First-principles data

Cu2HfSSe2 [C2/m], -2.4% uniaxial strain along [010] by MACE-MPA-0 (machine-learned potential) => mean atomic volume 21 A^3/atom
Ag5Al4 [Immm], -2.4% biaxial strain in the (010) plane by DFT (PBEsol) => mean atomic volume 16 A^3/atom
ordered Mg0.2Cd0.2Zn0.6Se [Imm2] by hybrid DFT (HSE06) => mean atomic volume 25 A^3/atom
NiPdPt2Fe2 [P4mm] by DFT (LDA) => mean atomic volume 13 A^3/atom
SnGaYSi [P4/mmm], +3% biaxial strain in the (110) plane by SG4 => mean atomic volume 21 A^3/atom
Pd18Mo2MgLi3 [I4mm] by DFT (PBEsol) => mean atomic volume 14 A^3/atom
VMo3Te8 [Pmm2] by rVV10 => mean atomic volume 26 A^3/atom
tetragonal TiSrO3 [I4/mcm], +1.5% biaxial strain in the (110) plane by SevenNet-l3i5+D3(BJ) (machine-learned potential) => mean atomic volume 12 A^3/atom [measured: unstrained TiSrO3 (I4/mcm): volume 11.84 Å³/atom (diffraction)]
Zn3Cd3Se5Te [P3m1] by DFT (PBEsol) => mean atomic volume 26 A^3/atom
Lu8AsPS4 [Amm2] by DFT (PBEsol) => mean atomic volume 21 A^3/atom
AlB2-type CrB2, +3% biaxial strain in the (0001) plane by BEEF-vdW (remark: doubtful) => mean atomic volume 8 A^3/atom [measured: unstrained CrB2 (P6/mmm): volume 7.82 Å³/atom (diffraction)]
Sn2BaRb2Se4 [C2/m] by hybrid DFT (HSE06) => mean atomic volume 35 A^3/atom
Ti2W3Si2C7 [R3m], -1% uniaxial strain along [0001] by DFT (r2SCAN) => mean atomic volume 12 A^3/atom
ReWS3Se [P3m1] by r²SCAN+D3(BJ) => mean atomic volume 19 A^3/atom
Al2CuIr [Cmme] by DFT (PBEsol) => mean atomic volume 13 A^3/atom
PAt3 [R-3] by HSE06+D3(BJ) => mean atomic volume 37 A^3/atom
ordered Hg0.5Zn0.5Te [P3m1] by DFT (PBEsol) => mean atomic volume 31 A^3/atom
Cu9FeTi2 [P4/mmm] by PET-OMat-S (machine-learned potential) => mean atomic volume 13 A^3/atom
ScNi2 [Fd-3m] by r²SCAN+rVV10 => mean atomic volume 13 A^3/atom [measured: volume 13.72 Å³/atom (diffraction)]
Bi2Te3 [C2/m] by r²SCAN+D3(BJ) => mean atomic volume 36 A^3/atom [measured: Bi2Te3 (R-3m): volume 33.95 Å³/atom (diffraction)]
SnPbSe2 [Amm2] by DFT (LDA) => mean atomic volume 26 A^3/atom
AgBC4N4 [P-43m], at 1.5 GPa by DFT (r2SCAN) => mean atomic volume 18 A^3/atom
MgVO3 [Cmcm] by MACE-MPA-0 (machine-learned potential) => mean atomic volume 15 A^3/atom [measured: MgVO3 (Cmmm): volume 13.88 Å³/atom (diffraction)]
Au3Cu2La2 [C2/m], at 3 GPa by DFT (r2SCAN) => mean atomic volume 20 A^3/atom